Relaxed structures from a DFT study of Y on B's site in BN (P63/mmc)

They can include metastable forms and reference structures, such as a clean host or a free molecule. Learned potentials proposed many of the starting structures, and made any amorphous part.

A periodic cell (B47N48Y, charge -2, atomic moments summing to 1.2 μB), relaxed in r2SCAN+rVV10 with forces of up to 0.33 eV/Å left:
96
Lattice="3.7508 -6.4965 6.5286 -7.5016 0 6.5286 -5.001 -8.662 0" pbc="T T T"
N -3.622 -8.012 1.269
B -3.772 -5.022 1.412
B -1.295 -0.725 1.378
N -2.503 -5.779 1.506
N -3.748 -3.58 1.537
N -2.529 -1.465 1.52
N 0 -1.437 1.489
B -1.262 -5.057 1.607
N -1.251 -3.609 1.608
B -2.508 -2.886 1.569
B -0.003 -2.873 1.601
Y -5.036 -7.241 2.729
B -3.745 -12.276 4.89
N -4.996 -11.558 4.938
N -2.499 -11.555 4.872
B -2.508 -10.112 4.927
N -8.752 -9.383 4.931
N -1.253 -9.382 4.892
B -8.754 -7.934 4.932
B -1.251 -7.93 4.937
N 0.006 -7.215 4.892
B 0.009 -5.772 4.9
N 1.256 -5.054 4.858
N -5.001 -2.889 4.941
B -4.999 -1.447 4.905
B -7.496 -10.108 4.972
B -4.995 -10.119 5.006
N -6.251 -9.4 5.036
N -3.75 -9.408 5.013
B -3.754 -7.937 4.955
N -7.517 -7.208 5.008
N -2.479 -7.205 5.021
B -7.513 -5.763 4.996
B -4.999 -5.78 4.966
B -2.486 -5.767 5.025
N -6.274 -5.039 5.036
N -1.235 -5.048 4.952
B -6.259 -3.612 4.959
B -3.743 -3.617 4.987
B -1.245 -3.61 4.951
N -2.495 -2.888 4.966
B -6.248 -7.938 5.096
N -3.728 -5.042 5.052
N -5.008 -7.223 5.227
N -2.635 -14.504 7.754
N -1.256 -12.137 7.797
B -3.79 -13.745 7.906
B -2.489 -11.508 7.937
B -11.204 -9.392 7.941
B -9.969 -7.253 7.949
N -3.754 -12.272 8.019
N -0.055 -5.778 8.049
B -4.991 -11.555 8.138
N -9.969 -10.143 8.088
N -2.523 -10.064 8.076
B -8.736 -9.393 8.129
B -1.258 -9.373 8.099
N -8.702 -7.95 8.093
B -0.018 -7.22 8.081
B -1.276 -5.055 8.149
N -6.253 -12.272 8.176
B -7.497 -11.554 8.203
N -7.489 -10.114 8.205
N -5 -10.106 8.19
B -6.244 -9.387 8.212
B -3.759 -9.364 8.16
N -6.238 -7.942 8.233
N -3.76 -7.926 8.219
N -1.266 -7.933 8.155
B -7.482 -7.221 8.177
B -5.002 -7.209 8.223
B -2.51 -7.214 8.188
N -7.503 -5.774 8.186
N -5.012 -5.769 8.231
N -2.52 -5.775 8.206
B -3.761 -5.056 8.219
B -6.26 -5.047 8.205
N -6.253 -3.606 8.189
N -3.744 -3.62 8.214
B -4.99 -2.901 8.173
B -7.505 -14.436 11.417
N -8.75 -13.717 11.368
N -6.255 -13.712 11.4
B -8.753 -12.279 11.411
B -6.259 -12.27 11.408
N -7.505 -11.547 11.378
N -5.013 -11.542 11.443
B -7.51 -10.103 11.394
B -5.007 -10.101 11.418
N -6.256 -9.38 11.39
N -3.757 -9.379 11.425
B -6.249 -7.936 11.394
B -3.75 -7.938 11.397
N -4.999 -7.219 11.377
N -2.499 -7.221 11.394
B -4.994 -5.773 11.408

A periodic cell (B47N48Y, charge -1, atomic moments summing to 0.6 μB), relaxed in r2SCAN+rVV10 with forces of up to 0.27 eV/Å left:
96
Lattice="3.7508 -6.4965 6.5286 -7.5016 0 6.5286 -5.001 -8.662 0" pbc="T T T"
Y -4.502 -7.531 0.566
N -6.332 -7.996 1.604
B -3.774 -5.019 1.73
N -1.259 -3.601 1.742
B -1.28 -5.058 1.757
N -3.759 -3.573 1.787
B -2.516 -2.875 1.808
B -0.009 -2.867 1.756
N -2.531 -1.449 1.826
B -1.291 -0.705 1.828
N -2.525 -5.787 1.866
N 0.018 -1.417 1.908
B -2.487 -7.279 2.037
B -3.692 -9.421 2.206
N -3.597 -8.043 2.666
B -3.749 -7.935 4.313
N -5.017 -7.207 4.723
N -2.505 -11.552 4.811
B -2.521 -10.096 4.845
N -3.758 -9.396 4.799
B -6.238 -7.926 4.831
N -2.494 -7.206 4.807
B -5.006 -5.791 4.828
N 1.245 -5.051 4.822
B -3.761 -12.268 4.859
N -5.003 -11.551 4.948
B -7.495 -10.102 4.923
B -4.993 -10.098 4.891
N -8.756 -9.38 4.899
N -6.254 -9.38 4.887
N -1.258 -9.381 4.865
B -8.746 -7.938 4.861
B -1.271 -7.924 4.882
N -7.51 -7.213 4.895
N 0 -7.215 4.94
B -7.504 -5.773 4.879
B -2.503 -5.787 4.887
B -0.007 -5.773 4.919
N -3.755 -5.051 4.878
N -6.26 -5.048 4.899
B -6.255 -3.613 4.899
B -3.751 -3.616 4.924
N -5.007 -2.884 4.92
B -4.995 -1.447 4.874
N -1.25 -5.05 4.967
B -1.251 -3.61 4.965
N -2.503 -2.885 4.959
N -1.236 -12.158 7.981
B -3.757 -13.731 8.132
N -6.257 -12.267 8.095
N -3.751 -12.268 8.067
B -4.992 -11.551 8.087
B -7.501 -11.549 8.1
B -2.487 -11.529 8.073
N -7.495 -10.111 8.145
N -5.006 -10.102 8.095
B -6.249 -9.381 8.108
B -3.761 -9.368 8.115
N -6.252 -7.937 8.111
N -3.769 -7.926 8.105
B -5.013 -7.209 8.078
B -2.52 -7.208 8.108
N -5.022 -5.764 8.079
N -2.523 -5.764 8.092
B -6.274 -5.044 8.14
B -3.771 -5.046 8.064
B -1.266 -5.049 8.116
N -3.759 -3.605 8.086
N -2.52 -10.076 8.17
B -1.265 -9.366 8.222
N -1.275 -7.924 8.189
B -7.5 -7.219 8.205
B -0.021 -7.211 8.246
N -7.517 -5.768 8.204
N -0.035 -5.77 8.194
N -6.265 -3.599 8.187
B -5.006 -2.889 8.184
B -8.729 -9.389 8.306
N -8.711 -7.957 8.35
N -9.983 -10.125 8.358
B -7.493 -14.439 11.115
N -8.758 -13.712 11.139
B -8.766 -12.247 11.22
N -6.26 -13.712 11.287
B -6.254 -12.259 11.305
N -7.509 -11.545 11.287
B -3.761 -7.946 11.332
N -5.005 -7.217 11.337
N -2.505 -7.211 11.307
B -5.025 -5.773 11.254
N -5.011 -11.545 11.389
B -7.517 -10.092 11.379
B -5.01 -10.103 11.408
N -6.257 -9.381 11.421
N -3.757 -9.379 11.409
B -6.264 -7.937 11.422

A periodic cell (B47N48Y, charge -4), relaxed in DD-RSH-CAM with forces of up to 0.28 eV/Å left:
96
Lattice="3.7508 -6.4965 6.5286 -7.5016 0 6.5286 -5.001 -8.662 0" pbc="T T T"
Y -4.51 -7.505 0.459
N -6.342 -8.008 1.645
N -4.987 -5.658 1.617
B -1.279 -5.052 1.797
B -3.774 -5.015 1.795
N -3.761 -3.564 1.788
N -1.264 -3.602 1.763
B -2.518 -2.877 1.788
B -0.014 -2.864 1.795
N -2.544 -1.458 1.786
B -1.293 -0.721 1.804
B -3.727 -9.334 1.938
B -2.534 -7.264 1.94
N -2.51 -5.752 1.901
N -0.024 -1.45 1.902
N -3.577 -8.044 2.645
B -3.734 -7.952 4.194
N -5.021 -7.207 4.663
N -2.489 -7.202 4.746
B -4.992 -10.095 4.827
B -2.53 -10.109 4.814
N -6.262 -9.375 4.838
N -3.763 -9.398 4.75
N -1.259 -9.38 4.824
B -6.241 -7.92 4.772
B -1.265 -7.925 4.821
B -5.007 -5.798 4.778
B -2.499 -5.79 4.829
N -3.757 -5.05 4.843
B -3.757 -12.267 4.895
N -5.014 -11.546 4.92
N -2.517 -11.548 4.875
B -7.504 -10.093 4.881
N -8.764 -9.376 4.876
B -8.763 -7.924 4.863
N -7.513 -7.209 4.878
N 0.003 -7.215 4.893
B -7.505 -5.772 4.872
B 0.006 -5.764 4.903
N -6.258 -5.052 4.888
N -1.253 -5.045 4.925
N 1.238 -5.046 4.892
B -6.256 -3.616 4.896
B -3.757 -3.616 4.895
B -1.253 -3.606 4.926
N -5.01 -2.886 4.913
N -2.511 -2.881 4.921
B -5.016 -1.438 4.883
N -6.25 -12.273 8.117
N -3.749 -12.273 8.125
B -7.496 -11.553 8.139
B -4.982 -11.559 8.121
N -4.999 -10.105 8.132
B -6.245 -9.387 8.141
B -3.757 -9.368 8.145
N -3.766 -7.926 8.131
B -5.011 -7.209 8.133
B -2.519 -7.208 8.115
N -5.014 -5.768 8.13
N -2.519 -5.769 8.074
B -1.265 -5.055 8.119
B -3.764 -5.048 8.111
N -3.746 -3.614 8.13
B -3.746 -13.749 8.16
B -2.47 -11.534 8.155
N -7.484 -10.115 8.161
N -2.521 -10.069 8.203
B -1.265 -9.366 8.226
N -6.246 -7.942 8.151
N -1.277 -7.924 8.179
B -7.508 -7.227 8.229
B -0.022 -7.215 8.224
N -0.041 -5.776 8.188
B -6.27 -5.043 8.207
N -6.257 -3.606 8.24
B -4.995 -2.879 8.227
N -9.969 -10.131 8.302
B -8.74 -9.391 8.27
N -8.716 -7.955 8.303
N -7.509 -5.772 8.251
B -7.514 -14.431 11.093
N -8.753 -13.714 11.121
N -6.258 -13.701 11.306
B -6.255 -12.255 11.335
N -7.491 -11.533 11.311
B -7.513 -10.104 11.35
N -5.003 -7.239 11.336
N -2.512 -7.223 11.316
B -8.753 -12.29 11.42
N -5.002 -11.542 11.394
B -5.009 -10.102 11.401
N -6.254 -9.382 11.386
N -3.754 -9.391 11.41
B -6.248 -7.937 11.385
B -3.762 -7.949 11.351
B -4.979 -5.765 11.451
